Simulation summary

At the PET-OMat-S (machine-learned potential) level, tetragonal As1 Ba1 Pt2 in No. 122 shows a volume of 28.6 Å³/atom.
According to r2SCAN, trigonal Cd5 S2 Te4 Zn1 in No. 156 (remark: without LO-TO splitting) has a highest Γ-point phonon frequency of 305 cm-1.
At the LDA level, orthorhombic Rh1 Ta1 in No. 63 (remark: doubtful: it includes the strain energy of another functional's geometry) shows a formation energy per atom of -0.44 eV/atom.
At the HSE06 level, trigonal C1 Ge1 Si6 in No. 156 shows a formation energy per atom of 0.32 eV/atom.
According to DSH, rhombohedral Ag1 C1 N1 S1 in No. 160 (+0.5% strain applied along the [1-100] axis) has a theoretical bandgap of 4.87 eV. As measured, Ag1 C1 N1 S1 (C2/c) has a band gap of 3.4 eV (powder, nanostructure, diffuse reflectance).
According to HISS, orthorhombic Cu2 S3 Si1 in No. 44 (remark: doubtful) has a hole eff. mass (directional harmonic avg.) of 1.011 m_e.
According to LDA, Nb3Te2 in I4/mmm (remark: doubtful: it includes the strain energy of another functional's geometry) has a formation energy per atom of -0.34 eV/atom.
At the HSE06+D3(BJ) level, O in P42/mnm (remark: without LO-TO splitting) shows a highest Γ-point phonon frequency of 1696 cm-1.
According to r2SCAN, CuGe2Bi3 in Imm2 has a formation energy per atom of 0.24 eV/atom.
At the r2SCAN level, KScTe2 in R-3m shows a calculated density of 4.321 g/cm^3, an avg. NN distance r_NN of 3.095 angstrom, a cell parameter a of 4.305 angstrom, a lattice constant c of 24.38 angstrom and an average nearest-neighbor distance at the 3-coordinate Te site of 2.965 angstrom.
At the rVV10 level, trigonal S1 Se5 Sn2 Zr1 in No. 156 (keeping the TiSn2SSe5 lattice) (remark: without LO-TO splitting) shows a highest Γ-point phonon frequency of 304 cm-1.
At the LDA level, Pb2Cd2SSe3 in Pm shows a volume of 24.2 Å³/atom.